We ran PBEsol on FeCo3 (space group Pmmm, No. 47) (ε_[010] = +1%, uniaxial) and found that its computed band gap is 0.00 eV.
We ran HSE06 on ordered Hg0.5Zn0.5S0.5Te0.5 (space group P3m1, No. 156) and found that its computed band gap is 0.59 eV.
When BNbC2 (space group R3m, No. 160) is calculated with PBE, the lowest optical phonon at the zone centre (negative if imaginary) is 160.8 cm⁻¹.
When AgInSn (space group P3m1, No. 156) is calculated with PET-OMat-S (machine-learned potential), the shear modulus (Hill average) is 14.44 GPa, the Young's modulus (Hill average) is 39.07 GPa, the elastic constant C11 is 65.49 GPa, the elastic constant C12 is 41.86 GPa, the elastic constant C13 is 24.74 GPa and the elastic constant C33 is 86.00 GPa.
When Ta4GeC3 (space group P-43m) (+1.5% uniaxial strain along [001]) is calculated with PET-OMAD-S (machine-learned potential), the volume is 16.0 Å³ per atom.
We ran EAM (force field) on AuAg (space group P-6m2, No. 187) and found that its volume is 16.8 Å³ per atom.
When rocksalt HfC is calculated with r2SCAN, the volume is 12.4 Å³ per atom.
Measurements on unstrained Cd2ZnSe3 (alloy, P63mc) find a band gap of 1.99 eV (295 K, photoluminescence). We ran PBE0@PBE on Cd2ZnSe3 (space group I-4m2, No. 119) ((001) in-plane biaxial strain of -3%) and found that its computed smallest direct gap is 2.133 eV.
When δ′-NbN is calculated with PBEsol (remark: without LO-TO splitting), the highest zone-center phonon is 662 cm⁻¹.
When ZrCr4N5 (space group I4/mmm, No. 139) is calculated with LDA, the magnetic moment is 0.69 μB per atom.
We ran r2SCAN on RuS2 (space group P-3m1, No. 164) and found that its density of states within about 0.2 eV of the Fermi level is 0.765 states/eV per atom, its mean Fermi velocity is 2.724 10⁵ m/s, its spin polarisation near the Fermi level is -49.84 % and its largest spin moment on one atom is 0.935 μB.
In the lab, unstrained Te (P3121) shows an electron mass of 0.08 m_e (density-of-states). We ran WC on trigonal Te (space group P3121) (+1% biaxial strain in the (0001) plane) (remark: doubtful: the gap is so narrow that the bands may be inverted) and found that its electron effective mass is 0.05 electron masses.